DFT results

At the hybrid DFT (HSE06) level, cadmoselite (CdSe) (+1% biaxial strain in the (10-10) plane) shows a lowest optical phonon at the zone centre (negative if imaginary) of 37.56 cm⁻¹.
According to DFT (LDA), Zn4S3Se (space group No. 8) has a volume of 20 Å³ per atom.
At the HISS level, BaIr2Cu (space group No. 8) shows a density of states within about 0.4 eV of the Fermi level of 0.592 states/eV per atom.
Experimentally, unstrained LiSO3F (C2/m) has a volume of 13.50 Å³/atom (diffraction). According to r2SCAN+D3(BJ), LiSO3F (space group No. 12) (-0.75% biaxial strain in the (001) plane) has a volume of 12 Å³ per atom.
At the DFT (PBEsol) level, Ag2PbSeTe2 (space group No. 36) shows an elastic Debye temperature of 98.28 K.
According to hybrid DFT (HSE06), ScMg2 (space group No. 63) has a lowest optical phonon at the zone centre (negative if imaginary) of 121.3 cm⁻¹.
According to DFT (LDA), CsCu2BiCl6 (space group No. 148) has an elastic constant C33 of 28.18 GPa, an elastic constant C44 of 3.59 GPa, a Poisson's ratio (Hill average) of 0.428, a longitudinal speed of sound in a polycrystal of 2.649 km/s, a transverse speed of sound in a polycrystal of 0.939 km/s and an elastic Debye temperature of 101.7 K.
According to r2SCAN+D3(BJ), Ag3AsSe4 (space group P-43m) has a density of states within about 0.2 eV of the Fermi level of 0.385 states/eV per atom.